Calculations on CuFr5O2Po (space group P4/mmm, #123) with PBEsol yield a cell volume per atom of 39 A^3/atom.
With SevenNet-l3i5 (machine-learned potential), we obtain for Zn2Mg3Se5 (space group I-4m2, #119) a cell volume per atom of 26 A^3/atom.
Calculations on CdPbSnO2Cl2 (space group Cm, #8) with r²SCAN+rVV10 yield a cell volume per atom of 21 A^3/atom.
Calculations on TlMgKF4 (space group I4mm, #107) with optB88-vdW yield a cell volume per atom of 16 A^3/atom.
With PET-OMat-S (machine-learned potential), we obtain for Nb3TaC4 (space group I4/mmm, #139) a cell volume per atom of 11 A^3/atom.
With PET-MAD-S 1.6 (machine-learned potential), we obtain for KNa2ZnH5 (space group Immm) (-1.5% biaxial strain in the (001) plane) a cell volume per atom of 12 A^3/atom.
Calculations on Ti2CAs (space group R-3m) with SevenNet-0 (machine-learned potential) (remark: doubtful: it relaxed to a cell whose proportions differ from the given one's by over 8%) yield a cell volume per atom of 14 A^3/atom.
Calculations on C15 Co2Nb (+3% uniaxial strain along [111]) with r²SCAN+SOC yield a cell volume per atom of 13 A^3/atom. Experimentally, unstrained Co2Nb (Fd-3m) has a volume of 12.95 Å³/atom (diffraction).
With PBEsol, we obtain for ZnMgSSe (space group R3m, #160) (+1.5% biaxial strain in the (10-10) plane) a cell volume per atom of 23 A^3/atom.
Calculations on Al2PSb (space group P-4m2, #115) (-2% biaxial strain in the (110) plane) with optPBE-vdW yield a cell volume per atom of 25 A^3/atom.
Calculations on Ti2MoAl (space group P4/mmm) with PET-OMAD-S (machine-learned potential) yield a cell volume per atom of 16 A^3/atom.
With vdW-DF2, we obtain for SnPtPd2 (space group P4/mmm, #123) a cell volume per atom of 19 A^3/atom.
Calculations on In5N2PAs2 (space group Cm, #8) with rev-vdW-DF2 yield a cell volume per atom of 23 A^3/atom.
With PBEsol, we obtain for NiCu5Pt2 (space group I4/mmm, #139) (+2% biaxial strain in the (100) plane) a cell volume per atom of 12 A^3/atom.
With HSE06, we obtain for orthorhombic perovskite magnesium titanate (space group Pnma, #62) a cell volume per atom of 10 A^3/atom. As measured, MgTiO3 (R-3) has a volume of 10.25 Å³/atom (diffraction).
With r2SCAN, we obtain for Y2NBi (space group P4/nmm) (+2% biaxial strain in the (110) plane) a cell volume per atom of 24 A^3/atom.
Calculations on TaNi5 (space group P-62m) (-3% uniaxial strain along [0001]) with EAM (force field) yield a cell volume per atom of 11 A^3/atom.
Calculations on Mg2CdNd (space group Fm-3m) with HSE12 yield a cell volume per atom of 26 A^3/atom.
Calculations on TaGeSi (space group Fdd2, #43) with r²SCAN+rVV10 yield a cell volume per atom of 15 A^3/atom.
Calculations on CsRbPb2Br6 (space group Pmn21) with MACE-MPA-0 (machine-learned potential) yield a cell volume per atom of 40 A^3/atom.
With HSE06+D3(BJ), we obtain for H4SnAs2F2 (space group C2/m, #12) a cell volume per atom of 15 A^3/atom.
With HSE06, we obtain for HfTiCu (space group I4mm) (+3% uniaxial strain along [100]) a cell volume per atom of 17 A^3/atom.
With PBEsol, we obtain for ZnHg3S3Te (space group Pm, #6) a cell volume per atom of 26 A^3/atom.
With TPSS, we obtain for TiLaMg6 (space group P4/mmm, #123) (remark: not the ground state) a cell volume per atom of 23 A^3/atom.
Calculations on InGa3PAs3 (space group Pmm2) with HSE06 yield a cell volume per atom of 24 A^3/atom.
With PBEsol, we obtain for NbPtAl2 (space group Cmmm) a cell volume per atom of 15 A^3/atom.
With HISS+SOC, we obtain for Ga2AgV (space group P4/mmm, #123) a cell volume per atom of 15 A^3/atom.
Calculations on GaCuI4 (space group C2, #5) with BEEF-vdW yield a cell volume per atom of 41 A^3/atom. Experiment gives GaCuI4 (I-4) a volume of 35.91 Å³/atom (diffraction).
With r2SCAN, we obtain for AuTiZr2 (space group P4_2/mmc, #131) a cell volume per atom of 19 A^3/atom.
With PBEsol, we obtain for rhombohedral Ca3SiO5 (space group R3m) a cell volume per atom of 13 A^3/atom. As measured, it has a volume of 13.10 Å³/atom (diffraction).
Calculations on NbOClBr2 (space group C2, #5) with r²SCAN+D3(BJ)-ATM yield a cell volume per atom of 26 A^3/atom.
With WC, we obtain for Zn4Au3Pd (space group P4/mmm, #123) a cell volume per atom of 15 A^3/atom.